* ZB gallium arsenide: GGA-PBEsol direction-averaged lattice contribution to the thermal conductivity at 300 K 35.56 W m-1 K-1; vs lab value: thermal conductivity 44 W/(m K) (zincblende, 298 K)
* zinc-blende boron phosphide, -0.5% uniaxial strain along [111]: PET-OMAD-S (machine-learned potential) direction-averaged lattice contribution to the thermal conductivity at 300 K 460.7 W m-1 K-1, phonon thermal conductivity perpendicular to the c-axis at 300 K 455.8 W m-1 K-1, c-axis κ_lat at 300 K 470.4 W m-1 K-1, average lattice thermal conductivity of the isotopically pure crystal at 300 K 511.3 W m-1 K-1; vs lab value: unstrained BP (F-43m): thermal conductivity 540 W/(m K); unstrained BP (zincblende, F-43m): thermal conductivity 4.6 W/(cm K)
* fluorite CdF2 (Fm-3m): PET-MAD-S 1.6 (machine-learned potential) direction-averaged lattice contribution to the thermal conductivity at 300 K 4.637 W m-1 K-1, average lattice thermal conductivity of the isotopically pure crystal at 300 K 4.652 W m-1 K-1; vs lab value: thermal conductivity 4.4 W/(m K) (300 K, steady-state longitudinal heat flow)
* 2H-CuGaO2 (P63/mmc): PET-MAD-S 1.6 (machine-learned potential) direction-averaged lattice contribution to the thermal conductivity at 300 K 23.21 W m-1 K-1, phonon thermal conductivity perpendicular to the c-axis at 300 K 19.60 W m-1 K-1, c-axis κ_lat at 300 K 30.43 W m-1 K-1, average lattice thermal conductivity of the isotopically pure crystal at 300 K 23.61 W m-1 K-1
* AlBP2 (R3m): PET-MAD-S 1.6 (machine-learned potential) direction-averaged lattice contribution to the thermal conductivity at 300 K 79.86 W m-1 K-1, phonon thermal conductivity perpendicular to the c-axis at 300 K 76.68 W m-1 K-1, c-axis κ_lat at 300 K 86.22 W m-1 K-1, average lattice thermal conductivity of the isotopically pure crystal at 300 K 81.12 W m-1 K-1
* Al1 Ga2 P3 (I-4m2): PET-OMat-S (machine-learned potential) direction-averaged lattice contribution to the thermal conductivity at 300 K 41.14 W m-1 K-1, phonon thermal conductivity perpendicular to the c-axis at 300 K 44.89 W m-1 K-1, average lattice thermal conductivity of the isotopically pure crystal at 300 K 42.29 W m-1 K-1
* stishovite (silica) (P4₂/mnm), at 2.5 GPa: PET-MAD-S 1.6 (machine-learned potential) direction-averaged lattice contribution to the thermal conductivity at 300 K 80.67 W m-1 K-1, phonon thermal conductivity perpendicular to the c-axis at 300 K 64.59 W m-1 K-1, c-axis κ_lat at 300 K 112.8 W m-1 K-1, average lattice thermal conductivity of the isotopically pure crystal at 300 K 82.44 W m-1 K-1; vs lab value: SiO2 (P42/mnm) at ambient pressure: thermal conductivity 80 W/(m K) (single crystal, 295 K, time-domain thermoreflectance)
* NbFeSb (F-43m): PET-OMat-S+D3(BJ) (machine-learned potential) direction-averaged lattice contribution to the thermal conductivity at 300 K 30.04 W m-1 K-1, average lattice thermal conductivity of the isotopically pure crystal at 300 K 30.35 W m-1 K-1; vs lab value: thermal conductivity 17.3 W/(m K) (polycrystal, 99% dense, 295 K, less the electrons' part, laser flash)
* Al1 As2 B1 (P-4m2): PET-OMat-S+D3(BJ) (machine-learned potential) direction-averaged lattice contribution to the thermal conductivity at 300 K 78.12 W m-1 K-1, phonon thermal conductivity perpendicular to the c-axis at 300 K 81.81 W m-1 K-1, c-axis κ_lat at 300 K 70.75 W m-1 K-1, average lattice thermal conductivity of the isotopically pure crystal at 300 K 79.09 W m-1 K-1
* CdCl2 (R-3m), +2.4% biaxial strain in the (0001) plane: PET-OMat-S+D3(BJ) (machine-learned potential) direction-averaged lattice contribution to the thermal conductivity at 300 K 1.779 W m-1 K-1, phonon thermal conductivity perpendicular to the c-axis at 300 K 2.314 W m-1 K-1, c-axis κ_lat at 300 K 0.709 W m-1 K-1, average lattice thermal conductivity of the isotopically pure crystal at 300 K 1.788 W m-1 K-1
* B₆O (boron suboxide) (R-3m): PET-OMat-S (machine-learned potential) direction-averaged lattice contribution to the thermal conductivity at 300 K 207.8 W m-1 K-1, phonon thermal conductivity perpendicular to the c-axis at 300 K 217.6 W m-1 K-1, c-axis κ_lat at 300 K 188.0 W m-1 K-1, average lattice thermal conductivity of the isotopically pure crystal at 300 K 241.3 W m-1 K-1
* LiZnPS4 (I-4): PET-MAD-S 1.6+D3(BJ) (machine-learned potential) direction-averaged lattice contribution to the thermal conductivity at 300 K 5.017 W m-1 K-1, phonon thermal conductivity perpendicular to the c-axis at 300 K 4.535 W m-1 K-1, c-axis κ_lat at 300 K 5.979 W m-1 K-1, average lattice thermal conductivity of the isotopically pure crystal at 300 K 5.076 W m-1 K-1
* As1 Ba1 Li1 (P-6m2), at 0.5 GPa: PET-OMAD-S (machine-learned potential) direction-averaged lattice contribution to the thermal conductivity at 300 K 2.808 W m-1 K-1, phonon thermal conductivity perpendicular to the c-axis at 300 K 2.704 W m-1 K-1, c-axis κ_lat at 300 K 3.016 W m-1 K-1, average lattice thermal conductivity of the isotopically pure crystal at 300 K 2.823 W m-1 K-1
* zinc-blende aluminum phosphide (F-43m): PET-OMAD-S (machine-learned potential) direction-averaged lattice contribution to the thermal conductivity at 300 K 85.29 W m-1 K-1, average lattice thermal conductivity of the isotopically pure crystal at 300 K 85.29 W m-1 K-1; vs lab value: thermal conductivity 0.9 W/(cm K), or 90 W/(m K) (300 K)
* InAl2As3 (Imm2): PET-OMAD-S (machine-learned potential) direction-averaged lattice contribution to the thermal conductivity at 300 K 17.81 W m-1 K-1, average lattice thermal conductivity of the isotopically pure crystal at 300 K 17.83 W m-1 K-1
* Al4SbP3 (P-43m): GGA-PBEsol direction-averaged lattice contribution to the thermal conductivity at 300 K 32.22 W m-1 K-1, average lattice thermal conductivity of the isotopically pure crystal at 300 K 32.88 W m-1 K-1
* BN (F-43m): PET-MAD-S 1.6 (machine-learned potential) direction-averaged lattice contribution to the thermal conductivity at 300 K 826.6 W m-1 K-1, average lattice thermal conductivity of the isotopically pure crystal at 300 K 1612 W m-1 K-1; vs lab value: thermal conductivity 6 W/(cm K), or 600 W/(m K) (cubic, 300 K)
* zinc-blende gallium nitride (F-43m): GGA-PBEsol direction-averaged lattice contribution to the thermal conductivity at 300 K 200.7 W m-1 K-1, average lattice thermal conductivity of the isotopically pure crystal at 300 K 277.3 W m-1 K-1; vs lab value: GaN (wurtzite, P63mc): thermal conductivity 230 W/(m K) (298 K)
* FeAs₂ (iron diarsenide) (Pnnm), +3% uniaxial strain along [100]: PET-MAD-S 1.6 (machine-learned potential) direction-averaged lattice contribution to the thermal conductivity at 300 K 32.23 W m-1 K-1, average lattice thermal conductivity of the isotopically pure crystal at 300 K 32.49 W m-1 K-1
* zinc-blende ZnS (F-43m), -2.4% uniaxial strain along [111]: PET-OMAD-S (machine-learned potential) direction-averaged lattice contribution to the thermal conductivity at 300 K 44.12 W m-1 K-1, phonon thermal conductivity perpendicular to the c-axis at 300 K 45.36 W m-1 K-1, c-axis κ_lat at 300 K 41.62 W m-1 K-1, average lattice thermal conductivity of the isotopically pure crystal at 300 K 51.64 W m-1 K-1; vs lab value: unstrained ZnS (F-43m): thermal conductivity 27 W/(m K) (m-ZnS grade); unstrained ZnS (zincblende, F-43m): thermal conductivity 0.264 W/(cm K) (273 K)
* 3C-silicon carbide: GGA-PBEsol direction-averaged lattice contribution to the thermal conductivity at 300 K 465.0 W m-1 K-1, average lattice thermal conductivity of the isotopically pure crystal at 300 K 542.6 W m-1 K-1; vs lab value: thermal conductivity 5 W/(cm K) (3C, 298 K)
* Li2O (Fm-3m), +2% biaxial strain in the (001) plane: PET-OMAD-S (machine-learned potential) direction-averaged lattice contribution to the thermal conductivity at 300 K 13.88 W m-1 K-1, phonon thermal conductivity perpendicular to the c-axis at 300 K 13.95 W m-1 K-1, c-axis κ_lat at 300 K 13.74 W m-1 K-1, average lattice thermal conductivity of the isotopically pure crystal at 300 K 14.17 W m-1 K-1
* K1 P1 Zn1 (P-6m2): PET-MAD-S 1.6 (machine-learned potential) direction-averaged lattice contribution to the thermal conductivity at 300 K 7.506 W m-1 K-1, phonon thermal conductivity perpendicular to the c-axis at 300 K 9.810 W m-1 K-1, c-axis κ_lat at 300 K 2.899 W m-1 K-1, average lattice thermal conductivity of the isotopically pure crystal at 300 K 7.882 W m-1 K-1
* galena (PbS) (Fm-3m): GGA-PBEsol direction-averaged lattice contribution to the thermal conductivity at 300 K 2.003 W m-1 K-1, average lattice thermal conductivity of the isotopically pure crystal at 300 K 2.006 W m-1 K-1; vs lab value: thermal conductivity 2.3 W/(m K) (polycrystal, 295 K, laser flash)
* 2H-zinc selenide: PET-OMat-S (machine-learned potential) direction-averaged lattice contribution to the thermal conductivity at 300 K 13.82 W m-1 K-1, phonon thermal conductivity perpendicular to the c-axis at 300 K 13.81 W m-1 K-1, c-axis κ_lat at 300 K 13.83 W m-1 K-1, average lattice thermal conductivity of the isotopically pure crystal at 300 K 14.50 W m-1 K-1; vs lab value: ZnSe (F-43m): thermal conductivity 19 W/(m K) (298 K); ZnSe (sphalerite, F-43m): thermal conductivity 19 W/(m K)
* sulvanite-type copper vanadium selenide: PET-OMAD-S (machine-learned potential) direction-averaged lattice contribution to the thermal conductivity at 300 K 7.307 W m-1 K-1, average lattice thermal conductivity of the isotopically pure crystal at 300 K 7.469 W m-1 K-1; vs lab value: thermal conductivity 4.27 W/(m K) (295 K, laser flash)
* cubic cadmium sulfide (F-43m): GGA-PBEsol direction-averaged lattice contribution to the thermal conductivity at 300 K 15.93 W m-1 K-1, average lattice thermal conductivity of the isotopically pure crystal at 300 K 16.83 W m-1 K-1; vs lab value: CdS (P63mc): thermal conductivity 0.2 W/(cm K) (300 K)
* rock-salt strontium sulfide (Fm-3m), +3% biaxial strain in the (111) plane: PET-MAD-S 1.6+D3(BJ) (machine-learned potential) direction-averaged lattice contribution to the thermal conductivity at 300 K 9.978 W m-1 K-1, phonon thermal conductivity perpendicular to the c-axis at 300 K 10.11 W m-1 K-1, c-axis κ_lat at 300 K 9.716 W m-1 K-1, average lattice thermal conductivity of the isotopically pure crystal at 300 K 10.04 W m-1 K-1
* B2 Mg1 O6 Sn1 (R-3): PET-OMAD-S (machine-learned potential) direction-averaged lattice contribution to the thermal conductivity at 300 K 14.73 W m-1 K-1, phonon thermal conductivity perpendicular to the c-axis at 300 K 16.07 W m-1 K-1, c-axis κ_lat at 300 K 12.06 W m-1 K-1, average lattice thermal conductivity of the isotopically pure crystal at 300 K 15.38 W m-1 K-1
* B4 N1 P3 (P-43m): PET-OMat-S (machine-learned potential) direction-averaged lattice contribution to the thermal conductivity at 300 K 113.4 W m-1 K-1, average lattice thermal conductivity of the isotopically pure crystal at 300 K 117.7 W m-1 K-1
* zinc-blende CdTe (F-43m): GGA-PBEsol direction-averaged lattice contribution to the thermal conductivity at 300 K 6.212 W m-1 K-1, average lattice thermal conductivity of the isotopically pure crystal at 300 K 6.363 W m-1 K-1; vs lab value: thermal conductivity 6.3 W/(m K)
* ordered In₀.₂₅Ga₀.₂₅Al₀.₅P (I-42m): PET-OMAD-S+D3(BJ) (machine-learned potential) direction-averaged lattice contribution to the thermal conductivity at 300 K 24.93 W m-1 K-1, phonon thermal conductivity perpendicular to the c-axis at 300 K 27.18 W m-1 K-1, c-axis κ_lat at 300 K 20.43 W m-1 K-1, average lattice thermal conductivity of the isotopically pure crystal at 300 K 25.09 W m-1 K-1